- BaNiTe2O8 (R-3): r2SCAN meta-GGA photon energy at which the absorption coefficient reaches 10 μm⁻¹ 2.722 eV, reflectance R at λ = 589 nm 15.21 %, RI at 589 nm 2.277, extinction coefficient at 589 nm 0.054, RI at 193 nm 1.887, extinction coefficient at 193 nm 0.586
- Sn2HfPbO6 (P4mm): DFT (PBEsol) formation energy per atom -2.04 eV atom⁻¹
- ordered In0.6Al0.3Ga0.1P (Pm): r2SCAN meta-GGA atomic volume 23.5 Å³ per atom
- NbGaF3 (Pm-3m): DFT (PBEsol) (remark: doubtful: a missing or small moment may come from starting with too little spin, or none) density of electronic states g(E) within roughly 0.4 eV on either side of the Fermi level 1.072 states/eV per atom
- Ag3CuSe2 (R32), ε_biax = -0.5% in the (11-20) plane: r2SCAN+SOC (remark: doubtful: the gap is so narrow that the bands may be crossed or inverted) calculated band gap Eg 0.05 eV
- Mn4N3 (I4/mmm): vdW-DF2 magnetic moment per atom 1.18 Bohr magnetons per atom
- YHfPt6 (P4/mmm): MACE-MPA-0 (machine-learned potential) atomic volume 17.0 Å³ per atom
- Zr2In (Cmcm): DFT-LDA density of electronic states g(E) within roughly 0.2 eV on either side of the Fermi level 0.933 states/eV per atom
- C8H6N2O2Se4 (P-1), ε_biax = +0.8% in the (100) plane: r2SCAN+D3(BJ) (remark: doubtful) unit-cell parameter a 4.648 Å
- Sc3GeN (Pm-3m): DFT-LDA (remark: without LO-TO splitting) top zone-centre optical mode 577 cm^-1
- SbSe2 (R-3m): r2SCAN+D3(BJ) atomic volume 26.7 Å³ per atom
- AlPSnS (P3m1): HLE16 orientationally averaged effective hole mass (harmonic average) 0.758 m_e
- SrCu2O3 (Pmmn), P = 10 GPa: DFT (PBEsol) longest Sr–X distance (X = first-shell neighbor) 2.529 Å, relative change in volume ΔV/V0 -9.080 %
- CuAuLi8 (I41/a), biaxially strained by +1% in the (001) plane, cell otherwise fixed: HSE06 hybrid DFT density of electronic states g(E) within roughly 0.4 eV on either side of the Fermi level 0.325 states/eV per atom
- TiRu3Al5 (Imm2), at 5 GPa: DFT-LDA density of electronic states g(E) within roughly 0.2 eV on either side of the Fermi level 0.430 states/eV per atom
- Cu3Al2GaSe6 (C2), with the lattice vectors of Cu3Al2InSe6: r2SCAN0 calculated minimum direct band gap 2.359 eV
- PtRuF6 (P312): r2SCAN meta-GGA volumetric mass density 7.129 g/cm³, average nearest-neighbour interatomic distance 2.007 Å, unit-cell parameter a 4.868 Å, unit-cell edge length c 4.655 Å, avg. NN distance at the Pt site (6 neighbors) 2.045 Å
- cubic SrRuO3 (Pm-3m): DFT-LDA magnetic moment per atom 0.20 Bohr magnetons per atom; vs experiment: SrRuO3 (orthorhombic distorted perovskite (GdFeO3 type), Pnma): saturation moment per atom 0.28 μB (high-field magnetization)
- Cl3F (Cmc21): rev-vdW-DF2 (remark: doubtful) CBM effective mass 1.06 m_e
- WFe3Ni4 (I4/mmm), P = 8 GPa: r2SCAN meta-GGA density of electronic states g(E) within roughly 0.2 eV on either side of the Fermi level 0.588 states/eV per atom, spin polarisation of the electronic states near the Fermi level -6.86 %, largest atomic spin magnetic moment 2.877 μB
- Y3CuSe6 (P-1), +3% axial strain in the [001] direction: HISS (remark: doubtful) calculated minimum direct band gap 0.641 eV
- SbSeBr (P63mc), on the lattice of SbSeCl: r2SCAN+D3(BJ) bulk modulus 40 GPa
- W3ZrS7Te (P3m1): EV93 density of electronic states g(E) within roughly 0.4 eV on either side of the Fermi level 0.164 states/eV per atom
- 2H-TaS2 (P63/mmc): MN15-L density of electronic states g(E) within roughly 0.4 eV on either side of the Fermi level 0.601 states/eV per atom
- TiTe3 (P21/m), +3% uniaxial strain along [100]: v2-sregTM density of electronic states g(E) within roughly 0.2 eV on either side of the Fermi level 0.353 states/eV per atom
- NbMo2Se4Te2 (P-6m2), +0.8% uniaxial strain along [11-20]: TM magnetic moment per atom 0.07 Bohr magnetons per atom
- Ho2CN2O2 (P-3m1), P = 20 GPa: TASK magnetic moment per atom 1.14 Bohr magnetons per atom
- HfTiZr2Ta4Ge4 (P4mm), +2% uniaxial strain along [100]: optB88-vdW density of electronic states g(E) within roughly 0.4 eV on either side of the Fermi level 0.551 states/eV per atom
- In2GaAlN4 (Amm2), +1% uniaxial strain along [100]: HSE06 hybrid DFT photon energy at which the absorption coefficient reaches 10 μm⁻¹ 3.567 eV, reflectance R at λ = 589 nm 18.66 %, RI at 589 nm 2.514, extinction coefficient at 589 nm 0.120, RI at 193 nm 2.654, extinction coefficient at 193 nm 0.833
- CrCu4 (I4/m): EV93 density of electronic states g(E) within roughly 0.2 eV on either side of the Fermi level 0.486 states/eV per atom, spin polarisation of the electronic states near the Fermi level 26.76 %, largest atomic spin magnetic moment 3.162 μB
- Nb2SnReSe8 (Cm), +1.5% axial strain in the [010] direction: r2SCAN+rVV10 (remark: doubtful: the average over energy may be far from the value at the Fermi level itself, and can even change the other way) density of electronic states g(E) within roughly 0.4 eV on either side of the Fermi level 0.349 states/eV per atom
- Mg3Cu4In (I4/mmm): HSE06 hybrid DFT bulk modulus 75 GPa